Computed values

Ta$_5$Ru (space group C2/m, No. 12), +3% uniaxial strain along [010] by r2SCAN meta-GGA (remark: without LO-TO splitting) => maximum zone-center phonon frequency (no LO-TO splitting) 205 cm^-1
GaAl$_2$As$_3$ (space group Immm, No. 71) by GGA-PBEsol (remark: without LO-TO splitting) => maximum zone-center phonon frequency (no LO-TO splitting) 244 cm^-1
In$_3$P$_2$ (space group R-3m, No. 166), on the lattice of In3As2 by PET-OMAD-S (machine-learned potential) (remark: without LO-TO splitting) => maximum zone-center phonon frequency (no LO-TO splitting) 189 cm^-1
ordered Cd$_{0.2}$Hg$_{0.8}$Te (space group I-4m2, No. 119) by GGA-PBEsol (remark: without LO-TO splitting) => maximum zone-center phonon frequency (no LO-TO splitting) 146 cm^-1; vs lab value: Cd0.2Hg0.8Te (alloy, F-43m): highest zone-centre phonon = 154.2 cm⁻¹ (film, 30 K, far-infrared reflectivity)
SrMgO$_2$ (space group P3$_1$21, No. 152), on the lattice of BaMgO2 by r²SCAN+D3(BJ)-ATM (remark: without LO-TO splitting) => maximum zone-center phonon frequency (no LO-TO splitting) 579 cm^-1
Mn2CoAl (space group F-43m), +1.5% shear strain between [110] and [001] by CHGNet 0.3.0 (machine-learned potential) (remark: without LO-TO splitting) => maximum zone-center phonon frequency (no LO-TO splitting) 305 cm^-1
metacinnabar (HgS), +1% biaxial strain in the (001) plane by PET-OMAD-S+D3(BJ) (machine-learned potential) (remark: without LO-TO splitting) => maximum zone-center phonon frequency (no LO-TO splitting) 185 cm^-1; vs lab value: HgS (F-43m): highest zone-centre phonon = 177 cm⁻¹ (film, optical spectra)
rhombohedral KNbO$_3$, +1% uniaxial strain along [1-100] by r2SCAN meta-GGA (remark: doubtful: the cells may differ in a second way, such as a distortion that only some of them made, so their differences needn't come from the stated change; without LO-TO splitting) => maximum zone-center phonon frequency (no LO-TO splitting) 600 cm^-1; vs lab value: unstrained KNbO3 (R3m): highest zone-centre phonon = 600 cm⁻¹ (A1(TO) frequency)
CsRbTeF$_6$ (space group P3, No. 143) by r2SCAN meta-GGA (remark: without LO-TO splitting) => maximum zone-center phonon frequency (no LO-TO splitting) 523 cm^-1
Mg$_2$HgZn$_3$Te$_6$ (space group P3m1, No. 156) by PET-OMat-S (machine-learned potential) (remark: without LO-TO splitting) => maximum zone-center phonon frequency (no LO-TO splitting) 275 cm^-1
BaZnBO$_3$F (space group P-6, No. 174) by r²SCAN+D3(BJ)-ATM (remark: without LO-TO splitting) => maximum zone-center phonon frequency (no LO-TO splitting) 1257 cm^-1
Mg$_4$CuGa (space group I422, No. 97) by DFT-LDA (remark: without LO-TO splitting) => maximum zone-center phonon frequency (no LO-TO splitting) 285 cm^-1
VPd$_3$Se$_4$ (space group P-43m, No. 215), on the lattice of VNi3Se4 by PET-OMat-S (machine-learned potential) (remark: without LO-TO splitting) => maximum zone-center phonon frequency (no LO-TO splitting) 299 cm^-1
Ga2Ge2O7 (space group C2/m) by r²SCAN+D3(BJ) (remark: without LO-TO splitting) => maximum zone-center phonon frequency (no LO-TO splitting) 1097 cm^-1
K$_2$GeBr$_4$ (space group C2/m, No. 12), +1% biaxial strain in the (001) plane, other dimensions held by r2SCAN meta-GGA (remark: without LO-TO splitting) => maximum zone-center phonon frequency (no LO-TO splitting) 145 cm^-1
ordered Ta$_{0.5}$Nb$_{2.5}$Co (space group I4/mmm, No. 139) by GGA-PBEsol (remark: without LO-TO splitting) => maximum zone-center phonon frequency (no LO-TO splitting) 234 cm^-1
Mg$_3$AgZn$_2$ (space group P4/mmm, No. 123) by PET-MAD-S 1.6 (machine-learned potential) (remark: without LO-TO splitting) => maximum zone-center phonon frequency (no LO-TO splitting) 253 cm^-1
Ca$_2$AuSb (space group Fm-3m, No. 225) by r2SCAN meta-GGA (remark: without LO-TO splitting) => maximum zone-center phonon frequency (no LO-TO splitting) 179 cm^-1
Rb2NbF4 (space group I4/mmm) by HSE06 hybrid DFT (remark: doubtful: it relaxed to a cell whose proportions differ from the given one's by over 8%; without LO-TO splitting) => maximum zone-center phonon frequency (no LO-TO splitting) 412 cm^-1
Ba$_3$Lu$_4$O$_9$ (space group R32, No. 155), +3.6% shear strain between [11-20] and [1-100] by GGA-PBEsol (remark: without LO-TO splitting) => maximum zone-center phonon frequency (no LO-TO splitting) 678 cm^-1
SrAu2Al (space group R-3m) by optB88-vdW (remark: without LO-TO splitting) => maximum zone-center phonon frequency (no LO-TO splitting) 255 cm^-1
CsRbHOBr (space group P1, No. 1), on the lattice of CsRbHOCl by GGA-PBEsol (remark: without LO-TO splitting) => maximum zone-center phonon frequency (no LO-TO splitting) 3628 cm^-1
NaLiSrSiO$_4$ (space group I-4, No. 82), -3% biaxial strain in the (001) plane, other dimensions held by GGA-PBEsol (remark: without LO-TO splitting) => maximum zone-center phonon frequency (no LO-TO splitting) 890 cm^-1
D022 VNi$_3$ (space group I4/mmm, No. 139), -0.8% uniaxial strain along [001] by r2SCAN meta-GGA (remark: without LO-TO splitting) => maximum zone-center phonon frequency (no LO-TO splitting) 277 cm^-1
ordered Ga$_{0.6}$In$_{0.4}$Bi (space group I-4m2, No. 119) by r2SCAN meta-GGA (remark: without LO-TO splitting) => maximum zone-center phonon frequency (no LO-TO splitting) 185 cm^-1
Y$_3$Ag$_2$Al (space group P4/mmm, No. 123) by SevenNet-l3i5 (machine-learned potential) (remark: without LO-TO splitting) => maximum zone-center phonon frequency (no LO-TO splitting) 236 cm^-1
TaNbTi (space group Imma, No. 74) by HSE06 hybrid DFT (remark: without LO-TO splitting) => maximum zone-center phonon frequency (no LO-TO splitting) 353 cm^-1
TiSn$_3$S$_6$Te$_2$ (space group P3m1, No. 156), -3% uniaxial strain along [11-20] by r²SCAN+D3(BJ) (remark: without LO-TO splitting) => maximum zone-center phonon frequency (no LO-TO splitting) 360 cm^-1
Bi2O2Se (space group I4/mmm), +1.5% shear strain between [001] and [110] by PET-MAD-S 1.6 (machine-learned potential) (remark: without LO-TO splitting) => maximum zone-center phonon frequency (no LO-TO splitting) 427 cm^-1
ordered ZrTiAs$_{0.5}$Sb$_{0.5}$ (space group I4mm, No. 107) by r2SCAN meta-GGA (remark: without LO-TO splitting) => maximum zone-center phonon frequency (no LO-TO splitting) 324 cm^-1
TaWGe (space group P4/nmm) by HSE06 hybrid DFT (remark: without LO-TO splitting) => maximum zone-center phonon frequency (no LO-TO splitting) 269 cm^-1
Mg$_2$AgInSe$_4$ (space group I-42m, No. 121), -0.75% biaxial strain in the (100) plane by GGA-PBEsol (remark: without LO-TO splitting) => maximum zone-center phonon frequency (no LO-TO splitting) 280 cm^-1